Calculated properties

hcp Cu(0001) surface (8.3 Å film) was studied in PET-OMAD-S (machine-learned potential), where its γ_surf equals 1.63 J/m². When Cu (Fm-3m) is measured, the mean surface energy is 1.65 J/m² (solid-vapour).
alpha-V2O5(010) surface (11.5 Å film) was studied in PBEsol, where its γ_surf equals 0.68 J/m².
In3GaTe4(100) surface in I-42m, tetragonal (12.4 Å film) was studied in PBE (remark: doubtful: it includes the strain energy of another functional's geometry), where its γ_surf equals 0.12 J/m².
MnFeNi2(110) surface in Pmmm, orthorhombic (8.3 Å film) was studied in PBE, where its γ_surf equals 1.84 J/m².
Hf2ReZn(110) surface in Fm-3m, cubic (4.6 Å film) was studied in PBEsol, where its γ_surf equals 2.06 J/m².
Within PBE, CoZrP2(100) surface in P4/nmm, tetragonal (3.6 Å film) is found to have a γ_surf of 1.46 J/m².
Within MACE-MPA-0+D3(BJ) (machine-learned potential), GeS2(10-11) surface in P3_221, trigonal (8.0 Å film) is found to have a γ_surf of 0.54 J/m².
Within PET-MAD-S 1.6+D3(BJ) (machine-learned potential), Ga2AlP2Sb(11-20) surface in P3m1, trigonal (6.1 Å film) is found to have a γ_surf of 0.83 J/m².
Within PET-OMAD-S (machine-learned potential), the (010) surface of GeSc2SeTe3 in Imm2 (8.8 Å film) is found to have a γ_surf of 0.36 J/m².
LuAuGe(11-20) surface in P6_3mc, hexagonal (8.9 Å film) was studied in r2SCAN (remark: doubtful: it includes the strain energy of another functional's geometry), where its γ_surf equals 1.40 J/m².
Ca2Au2Pb(100) surface in P4/mbm, tetragonal (4.0 Å film) was studied in PBEsol, where its γ_surf equals 0.90 J/m².
Pt(110) surface (12.6 Å film) was studied in MEAM (force field), where its γ_surf equals 2.19 J/m². As measured, Pt (Fm-3m) has a mean surface energy of 2.49 J/m² (by extrapolating the liquid's surface tension to 0 K).
Within MEAM (force field), CoCu2(001) surface in I4/mmm, tetragonal (16.8 Å film) is found to have a γ_surf of 1.39 J/m².
The (11-20) surface of AgSnSe2 in R-3m (4.1 Å film) was studied in PET-MAD-S 1.6 (machine-learned potential), where its γ_surf equals 0.33 J/m².
Y2Al2GeSi(010) surface in Amm2, orthorhombic (6.0 Å film) was studied in PBEsol, where its γ_surf equals 1.40 J/m².
ZrSe2(100) surface in P2_1/c, monoclinic (6.4 Å film) was studied in LDA (remark: doubtful: it includes the strain energy of another functional's geometry), where its γ_surf equals 0.21 J/m².
Within PBEsol, bcc Cr(110) surface (10.0 Å film) (remark: doubtful) is found to have a γ_surf of 3.62 J/m². As measured, Cr (bcc, Im-3m) has a mean surface energy of 2.2 J/m².
Within PBE, InPb4Te5(110) surface in I4/mmm, tetragonal (9.6 Å film) (remark: doubtful: it includes the strain energy of another functional's geometry) is found to have a γ_surf of 0.20 J/m².
Within r2SCAN, Ga2NP(11-20) surface in R3m, rhombohedral (3.5 Å film) is found to have a γ_surf of 0.47 J/m².
Within r2SCAN, InS(010) surface in Pnnm, orthorhombic (21.4 Å film) (remark: doubtful: it includes the strain energy of another functional's geometry) is found to have a γ_surf of 0.98 J/m².
WIrO4(100) surface in P-42_1m, tetragonal (9.2 Å film) was studied in CHGNet 0.3.0 (machine-learned potential), where its γ_surf equals 0.89 J/m².
Sc3Ga2N5(100) surface in C2/m, monoclinic (18.0 Å film) was studied in PW91 (remark: doubtful: it includes the strain energy of another functional's geometry), where its γ_surf equals 2.68 J/m².
Within MACE-MPA-0 (machine-learned potential), In4GaTe5(100) surface in C2/m, monoclinic (6.2 Å film) is found to have a γ_surf of 0.25 J/m².
TaWSi4(010) surface in Cmmm, orthorhombic (15.9 Å film) was studied in PBE (remark: doubtful: it includes the strain energy of another functional's geometry), where its γ_surf equals 2.27 J/m².
Within MACE-MPA-0 (machine-learned potential), Cu2CdSnO4(010) surface in C2/m, monoclinic (6.5 Å film) is found to have a γ_surf of 0.69 J/m².
AuZnGa(10-10) surface in P-62m, hexagonal (18.8 Å film) was studied in r2SCAN, where its γ_surf equals 0.92 J/m².
Within revPBE+D3(BJ), CrB-type CaSi(001) surface (9.7 Å film) (remark: doubtful: it includes the strain energy of another functional's geometry) is found to have a γ_surf of 1.20 J/m².
Within r2SCAN, xenotime YPO4(110) surface (12.2 Å film) is found to have a γ_surf of 1.06 J/m².
PtNi2Si6(11-20) surface in P-3m1, trigonal (3.9 Å film) was studied in SevenNet-l3i5 (machine-learned potential), where its γ_surf equals 1.16 J/m².
W2Mo(001) surface in I4/mmm, tetragonal (18.9 Å film) was studied in PW91 (remark: doubtful: it includes the strain energy of another functional's geometry), where its γ_surf equals 3.97 J/m².
Within PET-MAD-S 1.6 (machine-learned potential), Fe2S3(0001) surface in R-3c, rhombohedral (6.9 Å film) is found to have a γ_surf of 1.48 J/m².
Within LDA, TiNiSi2(100) surface in Pmn2_1, orthorhombic (5.7 Å film) (remark: doubtful: it includes the strain energy of another functional's geometry) is found to have a γ_surf of 1.85 J/m².